First-principles data

[PET-MAD-S 1.6 (machine-learned potential)] tetragonal ordered Mg0.2Zn0.8S (I-4m2): Voigt–Reuss–Hill shear modulus = 30.76 GPa, aggregate Young's modulus Y (VRH) = 80.78 GPa, single-crystal elastic constant C11 = 123.3 GPa, single-crystal elastic constant C12 = 33.08 GPa, single-crystal elastic constant C13 = 59.40 GPa, single-crystal elastic constant C33 = 97.72 GPa
[LDA] hexagonal zinc selenide (ZnSe) (P63mc), keeping the ZnS lattice: Voigt–Reuss–Hill shear modulus = 23.50 GPa, aggregate Young's modulus Y (VRH) = 66.67 GPa, single-crystal elastic constant C11 = 166.0 GPa, single-crystal elastic constant C12 = 127.5 GPa, single-crystal elastic constant C13 = 107.0 GPa; vs experiment: unstrained ZnSe (F-43m): shear modulus 28.5 GPa (polycrystal), Young's modulus 70 GPa (polycrystal, CVD)
[MACE-MPA-0 (machine-learned potential)] trigonal AlPd2Si2 (P-3m1): Voigt–Reuss–Hill shear modulus = 17.11 GPa, aggregate Young's modulus Y (VRH) = 49.08 GPa, single-crystal elastic constant C11 = 150.7 GPa, single-crystal elastic constant C12 = 122.1 GPa, single-crystal elastic constant C13 = 108.8 GPa, single-crystal elastic constant C33 = 143.1 GPa
[PBEsol] tetragonal OSeZr (P4/nmm): Voigt–Reuss–Hill shear modulus = 86.07 GPa, aggregate Young's modulus Y (VRH) = 219.0 GPa, single-crystal elastic constant C11 = 260.2 GPa, single-crystal elastic constant C12 = 137.0 GPa, single-crystal elastic constant C13 = 104.0 GPa
[MACE-MPA-0 (machine-learned potential)] monoclinic copper stannate (CuSnO3) (C2/m): Voigt–Reuss–Hill shear modulus = 34.35 GPa, aggregate Young's modulus Y (VRH) = 90.94 GPa, ν_VRH = 0.324, isotropic aggregate VP = 4.802 km s⁻¹, polycrystalline shear wave velocity = 2.452 km s⁻¹, Debye temperature (elastic) = 344.5 K
[PBEsol] tetragonal ordered Ba0.5Sr0.5Hf0.5Ti0.5O3 (P4/mmm): Voigt–Reuss–Hill shear modulus = 108.4 GPa, aggregate Young's modulus Y (VRH) = 269.6 GPa, highest zone-center phonon frequency of the computed cell = 856.3 cm^-1, E − E(P42/mmc ordering) = -4.353 meV/atom
[MACE-MPA-0+D3(BJ) (machine-learned potential)] wurtzite cadmium selenide (P63mc): Voigt–Reuss–Hill shear modulus = 11.58 GPa, aggregate Young's modulus Y (VRH) = 31.96 GPa, single-crystal elastic constant C11 = 59.67 GPa, single-crystal elastic constant C12 = 39.03 GPa, single-crystal elastic constant C13 = 31.31 GPa, single-crystal elastic constant C33 = 75.14 GPa; vs experiment: shear modulus 15.3 GPa, Young's modulus 42.17 GPa (polycrystal, 295 K, from pulse-echo speeds of sound), C11 74.9 GPa (single crystal, 298 K), C12 46.1 GPa, C13 39.3 GPa (hexagonal, point group 6mm, single crystal), C33 84.51 GPa (single crystal, 298 K)
[PET-MAD-S 1.6 (machine-learned potential)] tetragonal Ge2Re (I4/mmm): Voigt–Reuss–Hill shear modulus = 48.32 GPa, aggregate Young's modulus Y (VRH) = 130.2 GPa, energy relative to the C2/m phase = 259.0 meV/atom, ν_VRH = 0.347, isotropic aggregate VP = 4.087 km s⁻¹, polycrystalline shear wave velocity = 1.976 km s⁻¹
[MACE-MPA-0+D3(BJ) (machine-learned potential)] trigonal ordered AlTe0.5Se0.25S0.25 (P3m1): Voigt–Reuss–Hill shear modulus = 16.91 GPa, aggregate Young's modulus Y (VRH) = 42.90 GPa, single-crystal elastic constant C11 = 69.94 GPa, single-crystal elastic constant C12 = 25.49 GPa, single-crystal elastic constant C13 = 16.74 GPa, single-crystal elastic constant C33 = 36.82 GPa
[r²SCAN] BaPbZr2O6 (P4/mmm): Voigt–Reuss–Hill shear modulus = 90.74 GPa, aggregate Young's modulus Y (VRH) = 230.5 GPa, single-crystal elastic constant C11 = 318.9 GPa, single-crystal elastic constant C12 = 93.24 GPa, single-crystal elastic constant C13 = 89.34 GPa
[SevenNet-l3i5 (machine-learned potential)] MgNiZn (Imma): Voigt–Reuss–Hill shear modulus = 42.36 GPa, aggregate Young's modulus Y (VRH) = 111.8 GPa
[PET-OMat-S (machine-learned potential)] Ti3MoSi4 (Pm): Voigt–Reuss–Hill shear modulus = 93.22 GPa, aggregate Young's modulus Y (VRH) = 233.8 GPa